Q: What does PBEsol give for KMgNiO6I in P312?
A: The conduction-band effective mass is 0.75 m0.

Q: What does PBE+U give for Y2CrMnO6 in P21/c?
A: The net magnetic moment μ is 0.70 Bohr magnetons per atom.

Q: What does PBEsol give for nickel orthotellurate in R3 (-1% biaxial strain parallel to (0001)) (remark: doubtful: the gap is so narrow that the bands may be inverted)?
A: The harmonic average of the effective mass of holes over crystal directions is 2.537 m0.

Task: estimate the PBE result for CoNiSi4 in R-3m (+1.5% uniaxial strain along [0001]).
Answer: electronic density of states near the Fermi level (within about 0.2 eV) 0.198 states/eV per atom, strain-induced change in total energy 2.303 meV atom⁻¹ and uniaxial tensile stress (negative in compression) 3.788 GPa

Q: What does PBEsol give for sodium lanthanum titanate in I-42m (-2.25% axial strain along [001] at fixed cross-section)?
A: The strain-induced change in total energy is 7.229 meV atom⁻¹ and the uniaxial tensile stress (negative in compression) is -8.952 GPa.

Task: estimate the MACE-MPA-0 (machine-learned potential) result for Heusler FeCo2Si (-1% biaxial strain parallel to (001)).
Answer: strain-induced change in total energy 0.972 meV atom⁻¹ and avg. in-plane stress (+ = tension) -1.317 GPa

Q: What does SevenNet-l3i5 (machine-learned potential) give for In2SbAlN4 in I-4?
A: The atomic volume is 15.0 Å³ per atom.

Task: estimate the r2SCAN result for Mo2Pt4NiSi5 in Pm (-1% uniaxial strain along [001]).
Answer: largest Mo–ligand distance in the first coordination shell 2.999 angstrom and strain averaged over the two transverse directions 0.354 %

Task: estimate the SevenNet-0 (machine-learned potential) result for SnGe2Si2 in Cm (+1% biaxial strain in the (001) plane).
Answer: atomic volume 24.6 Å³ per atom

Task: estimate the GW (G0W0 from PBEsol) result for AgLaTiO4 in I4mm.
Answer: calculated lowest direct band-gap energy E_dir 3.698 eV

Q: What does PBE give for simple cubic antimony (remark: doubtful)?
A: The electronic density of states near the Fermi level (within about 0.2 eV) is 0.517 states/eV per atom.

Task: estimate the r2SCAN result for ordered ZnS0.5Se0.5 in P3m1 (+2% biaxial strain parallel to (0001)) (remark: without LO-TO splitting).
Answer: highest Γ-point phonon frequency 299 cm⁻¹

Q: What does PW91 give for shandite-type Ni3Pb2Se2 (+1.5% biaxial strain parallel to (10-10))?
A: The calculated electronic band gap is 0.00 eV.

Task: estimate the r2SCAN result for NiAs-type chromium(II) selenide (remark: not the ground state).
Answer: net magnetic moment μ 2.00 Bohr magnetons per atom

Q: What does PET-OMat-S (machine-learned potential) give for 24R-silicon carbide (+0.5% biaxial strain parallel to (0001))?
A: The strain-induced change in total energy is 0.915 meV atom⁻¹ and the avg. in-plane stress (+ = tension) is 2.775 GPa.

In the lab, W0.5Mo0.5SSe (alloy, P63/mmc) shows an optical gap of 1.74 eV (nanostructure, UV-Vis absorbance).
Task: estimate the PBE+D3(BJ) result for ordered W0.5Mo0.5SSe in P-3m1 (-1% [1-100] uniaxial strain).
Answer: calculated electronic band gap 0.30 eV

Q: What does PBE give for Sc3CoBC3 in Cm (-0.75% [100] uniaxial strain)?
A: The a is 12.90 angstrom, the lattice parameter b is 3.412 angstrom, the unit cell dimension c is 4.437 angstrom, the mass density is 4.337 g/cm³, the average nearest-neighbor distance ⟨d_NN⟩ is 1.882 angstrom and the minimum first-shell distance around Co is 2.091 angstrom.

Q: What does rev-vdW-DF2 give for Sn2Si4C3Ge3 in P3m1 (under 1 GPa)?
A: The a is 3.127 angstrom, the unit cell dimension c is 23.30 angstrom, the mass density is 5.079 g/cm³, the average nearest-neighbor distance ⟨d_NN⟩ is 2.177 angstrom, the minimum first-shell distance around C is 1.867 angstrom and the largest C–ligand distance in the first coordination shell is 1.921 angstrom.

Q: What does MACE-MPA-0+D3(BJ) (machine-learned potential) give for ordered WS1.75Se0.25 in Pm (-2.4% biaxial strain parallel to (001))?
A: The strain-induced change in total energy is 21.22 meV atom⁻¹ and the avg. in-plane stress (+ = tension) is -8.345 GPa.

Q: What does PBEsol give for Ti2CrN3 in P-3m1?
A: The atomic volume is 9.0 Å³ per atom.

Task: estimate the PBEsol result for FePt2Ni5 in P4/mmm (+1.5% biaxial strain parallel to (001)).
Answer: perpendicular strain ε_⊥ along the (001) normal -1.824 %

Q: What does SevenNet-0+D3(BJ) (machine-learned potential) give for La2GeSiO7 in Cm?
A: The atomic volume is 15.3 Å³ per atom.

Task: estimate the PBE result for Li6NBr3 in I4/m (started as Cm).
Answer: mass density 2.724 g/cm³, average nearest-neighbor distance ⟨d_NN⟩ 2.148 angstrom, a 6.354 angstrom, unit cell dimension c 8.919 angstrom and shortest Li nearest-neighbor distance 1.904 angstrom

Q: What does GFN1-xTB (tight binding) give for Bi3Te2Se in P3m1 (-0.5% biaxial strain parallel to (0001))?
A: The atomic volume is 29.4 Å³ per atom.